Simulation summary

Compound  Space group  Case  experiment  Theory  Remark  Result
PbSi2  P2/m  on the lattice of SnSi2  -  LDA  -  calculated bandgap 0.00 eV
8H-SiC  -  at p = 7.5 GPa  SiC (4H, P63mc) at ambient pressure: thermal conductivity = 345 W/(m K) (single crystal, along c, 300 K, semi-insulating); SiC (6H, P63mc) at ambient pressure: thermal conductivity = 490 W/(m K) (in the basal plane, 298 K); SiC (phase not stated) at ambient pressure: thermal conductivity = 4.9 W/(cm K) (substrate)  GGA-PBEsol  -  wavenumber of the lowest-lying optical phonon at the Brillouin zone centre (negative if imaginary) 109.9 cm^-1; orientation-averaged phonon thermal conductivity at 300 K 416.8 W/mK; phonon thermal conductivity κph in the plane normal to c at 300 K 470.5 W/mK; lattice thermal conductivity κL along c at 300 K 309.5 W/mK; average κL at 300 K (isotopically pure) 479.1 W/mK
SnRb4P2  R-3m  -  -  r²SCAN  -  cell volume per atom 41.4 Å^3/atom
β-Al2TiO5  Cmcm  +2% uniaxial strain along [001], other dimensions held  -  vdW-DF3-opt2  -  strain-induced change in total energy 3.458 meV/atom; σ (uniaxial, tension positive) 5.324 GPa
Ca2SrBaS8  P2  -  -  optB88-vdW  -  calculated bandgap 1.64 eV
ZnFe2MnN  P4/mmm  (110) plane strained biaxially by -1%  -  rMS-RPBEl  -  net magnetic moment μ 1.54 Bohr magnetons per atom
RhZr3Hf2  R-3m  constrained to the Hf2Ti3Rh lattice  -  r²SCAN  -  ρλ product along [001] 11.80 10⁻¹⁶ Ω m²
Rh2O3(II)-type In2O3  -  +1.5% axial strain in the [010] direction  unstrained In2O3 (Ia-3): electronic permittivity = 3.95, refractive index = 1.9985 (minimum-deviation prism)  GGA-PBEsol  doubtful  direction-averaged optical dielectric constant 5.487; directionally averaged long-wavelength refractive index 2.342
LiF  P6_3/mmc  -  LiF (Fm-3m): band gap = 13.7 eV (single crystal, direct)  HSEsol+SOC  -  calculated Eg (direct) 9.941 eV
MoZrCN  P31m  -  -  HSE06  doubtful: it includes the strain energy of another functional's geometry  formation energy from the elements -0.52 eV atom⁻¹
ScTiRh  P4/nmm  -  -  GGA-PBEsol  -  mean density of states in a window of roughly ±0.2 eV centred on EF 0.946 states/eV per atom; Voigt–Reuss–Hill shear modulus 51.24 GPa; VRH Young's modulus 132.9 GPa; elastic constant C11 220.7 GPa; elastic constant C12 53.10 GPa; elastic constant C13 70.88 GPa
Re4S4Te3Se  R3m  -  -  HSE06  -  excess enthalpy over a mechanical mixture of F-43m ReSTe and F-43m ReSSe 10.72 meV/atom
TaMo2WN4  Amm2  -  -  HSE06  -  polycrystalline P-wave velocity 7.247 km s⁻¹; isotropic aggregate VS 4.028 km s⁻¹; Debye temperature from elastic constants 617.5 K
Hf3TiBi2P2  P3m1  -  -  PET-OMAD-S (machine-learned potential)  -  wavenumber of the lowest-lying optical phonon at the Brillouin zone centre (negative if imaginary) 67.67 cm^-1
TiP  Fm-3m  -  -  HSE06  -  calculated bandgap 0.00 eV
Ni2AgGa  I4/mmm  -  -  GGA-PBEsol  -  mean density of states in a window of roughly ±0.2 eV centred on EF 0.364 states/eV per atom; mean carrier speed at the Fermi energy 6.644 10⁵ m/s; Voigt–Reuss–Hill shear modulus 47.90 GPa; VRH Young's modulus 131.5 GPa; elastic constant C11 211.7 GPa; elastic constant C12 147.9 GPa